A sheet of 2H-molybdenum ditelluride [P63/mmc] (3 layers) was studied in GLLB-SC, where its calculated smallest direct gap equals 1.457 eV. In the lab, bulk MoTe2 (P63/mmc) shows a smallest direct gap of 1.06 eV (spectroscopic ellipsometry).
BaAg2SnSe4 [I222] was studied in DFT (PBEsol) (remark: doubtful: the gap is so narrow that the bands may be crossed or inverted), where its calculated smallest direct gap equals 0.287 eV.